DFT results

We ran r²SCAN on trigonal In3AlNAs3 (P3m1) (biaxially strained by +2.4% in the (0001) plane) and found that its volume is 24.4 Å³/atom.
We ran AM05 on monoclinic Y4SnGeSe2 (P2/m) and found that its volume is 25.3 Å³/atom.
We ran GFN1-xTB (tight binding) on tetragonal ZrRh8 (I4/mmm) and found that its volume is 15.6 Å³/atom.
When rhombohedral CH6BF4N3 (R3m) is calculated with PBEsol+D3(BJ), the volume is 8.4 Å³/atom. Measurements on it find a volume of 9.73 Å³/atom (diffraction).
We ran SevenNet-l3i5 (machine-learned potential) on hexagonal Lu3O (P6322) and found that its volume is 19.9 Å³/atom.
We ran mBEEF on anti-CdI2-type dititanium oxide and found that its volume is 12.2 Å³/atom.
When tetragonal Sr4Sn3O10 (I4/mmm) (biaxially strained by +0.8% in the (100) plane) is calculated with GGA-PBEsol, the volume is 14.1 Å³/atom.
When tetragonal KTlCl4 (I41/a) (biaxially strained by +4.5% in the (100) plane) is calculated with HSE06, the volume is 33.8 Å³/atom. In experiments on unstrained KTlCl4 (I41/a), the volume is 30.33 Å³/atom (diffraction).
When fluorite-type lead(IV) oxide (at p = 1.5 GPa) is calculated with PET-OMAD-S (machine-learned potential), the volume is 12.6 Å³/atom. Experiment gives PbO2 (P42/mnm) at ambient pressure a volume of 13.87 Å³/atom (diffraction).
We ran r²SCAN on tetragonal Pd2NiPtGe2 (P-4m2) and found that its volume is 14.7 Å³/atom.
When tetragonal Pb5S2SeTe2 (I4mm) is calculated with PET-OMAD-S (machine-learned potential), the volume is 29.7 Å³/atom.
We ran MACE-MPA-0 (machine-learned potential) on cubic CrNi2Sn (Pm-3m) (remark: not the ground state) and found that its volume is 14.1 Å³/atom.
When tetragonal Sr2Rh4NiP3 (P-4m2) (biaxially strained by +2% in the (100) plane) is calculated with SevenNet-0 (machine-learned potential), the volume is 17.2 Å³/atom.
We ran r²SCAN+rVV10 on tetragonal FeNb2O6 (iron(II) niobate) (P42/mnm) and found that its volume is 11.4 Å³/atom. In the lab, FeNb2O6 (Pbcn) shows a volume of 11.43 Å³/atom (diffraction).
We ran rVV10 on C7H6Cl4N2O2 (Cc) (at 4 GPa) and found that its volume is 11.0 Å³/atom. Experiment gives C7H6Cl4N2O2 (Cc) at ambient pressure a volume of 13.28 Å³/atom (295 K, diffraction).
When triclinic Na4Li4HfZrO8 (P-1) is calculated with GGA-PBEsol, the volume is 11.9 Å³/atom.
When CuNCO (P21/m) (-1.5% biaxial strain in the (001) plane) is calculated with r²SCAN+D3(BJ), the volume is 12.7 Å³/atom.
We ran PET-MAD-S 1.6 (machine-learned potential) on monoclinic Hf3As4 (C2/m) and found that its volume is 21.5 Å³/atom.
We ran r²SCAN on wurtzite ZnSe (P63mc) and found that its volume is 22.8 Å³/atom. Measurements on ZnSe (P63mc) find a volume of 22.39 Å³/atom (diffraction).
When hexagonal Mg2Ga (P-62c) (at p = 2 GPa) is calculated with PET-OMat-S (machine-learned potential) (remark: doubtful), the volume is 19.4 Å³/atom. Measurements on Mg2Ga (P-62c) at ambient pressure find a volume of 20.15 Å³/atom (diffraction).
We ran MACE-MPA-0 (machine-learned potential) on high-temperature hexagonal barium monoaluminate (biaxially strained by +2.4% in the (0001) plane) and found that its volume is 16.1 Å³/atom. Measurements on unstrained BaAl2O4 (P6322) find a volume of 14.88 Å³/atom (diffraction).
When tetragonal Zr3GeO8 (I-42m) (at p = 3 GPa) is calculated with r²SCAN, the volume is 10.9 Å³/atom. In experiments on Zr3GeO8 (I-42m) at ambient pressure, the volume is 10.91 Å³/atom (diffraction).
When alpha-NiMoO4 (C2/m) is calculated with r²SCAN, the volume is 12.1 Å³/atom.
We ran r²SCAN on trigonal PbGeSi (P-3m1) (biaxially strained by +2.4% in the (0001) plane) and found that its volume is 27.0 Å³/atom.
We ran GGA-PBEsol on tetragonal Ti8Ru3Ag (P4/mmm) and found that its volume is 15.3 Å³/atom.
We ran GGA-PBEsol on ZnWO4 (P2/c) and found that its volume is 11.0 Å³/atom. Measurements on ZnWO4 (P2/c) find a volume of 11.07 Å³/atom (293 K, diffraction).
We ran SevenNet-l3i5 (machine-learned potential) on orthorhombic Ti7In (Cmmm) (at p = 3 GPa) and found that its volume is 17.4 Å³/atom.
When hexagonal YAgSn (P63mc) is calculated with r²SCAN, the volume is 23.8 Å³/atom.
We ran HSE06 on tetragonal PtPd2Au (P4/mmm) (biaxially strained by +1% in the (001) plane) and found that its volume is 15.6 Å³/atom.
We ran HSE06 on tetragonal Ca5Pb4Al (P4/mmm) and found that its volume is 29.2 Å³/atom.
When monoclinic C4H4As8 (P21/c) (at p = 4 GPa) is calculated with r²SCAN, the volume is 15.4 Å³/atom.
We ran PET-OMAD-S (machine-learned potential) on D019 MoIr3 (uniaxial strain ε = +3% along [1-100]) and found that its volume is 14.4 Å³/atom. Measurements on unstrained MoIr3 (P63/mmc) find a volume of 14.29 Å³/atom (diffraction).